Calculated properties

With r2SCAN+rVV10, we obtain for AlI2Br [Cmc21] a volume per atom of 38.8 Å^3/atom. When SrSc2S4 (Pnma) is measured, the volume is 21.44 Å³/atom (diffraction). With r2SCAN meta-GGA, we obtain for SrSc2S4 [Pnma] a volume per atom of 21.7 Å^3/atom.